{"formula": "CdTmCsTe3", "sg": "Cmcm, no. 63", "xc": "vdW-DF-cx", "a [angstrom]": 4.420, "b [angstrom]": 16.663, "c lattice constant [angstrom]": 11.590, "expt.": "a = 4.457, b = 16.824, c = 11.696 Å (293 K, diffraction, on the paper's own axes)"}
{"formula": "Bi2Ge3O9", "sg": "P63/m", "xc": "B3LYP", "a [angstrom]": 7.135, "c lattice constant [angstrom]": 10.204, "expt.": "a = 7.006, c = 9.786 Å (diffraction)"}
{"formula": "dicobalt boride", "sg": "I4/mcm, no. 140", "xc": "PBE", "a [angstrom]": 4.952, "c lattice constant [angstrom]": 4.263, "expt.": "a = 5.006, c = 4.212 Å (tetragonal)"}
{"formula": "defect chalcopyrite mercury gallium selenide", "xc": "revPBE+D3", "a [angstrom]": 5.696, "c lattice constant [angstrom]": 10.791, "expt.": "a = 5.715, c = 10.78 Å (defect chalcopyrite, 298 K)"}
{"formula": "CdI2-type manganese(II) iodide", "xc": "PBE0", "a [angstrom]": 4.168, "c lattice constant [angstrom]": 7.624, "expt.": "a = 4.16 Å"}
{"formula": "Ag2Y", "sg": "I4/mmm, no. 139", "xc": "optB86b-vdW", "a [angstrom]": 3.705, "c lattice constant [angstrom]": 9.168, "expt.": "a = 3.701, c = 9.201 Å (MoSi2 type)"}
{"formula": "V2CAs MAX phase", "xc": "OFR2", "a [angstrom]": 3.102, "c lattice constant [angstrom]": 11.222, "expt.": "a = 3.113 Å (powder, X-ray diffraction)"}
{"formula": "cubic GeTe", "sg": "Fm-3m", "xc": "RPBE", "a [angstrom]": 6.073, "expt.": "a = 6.02 Å (cubic)"}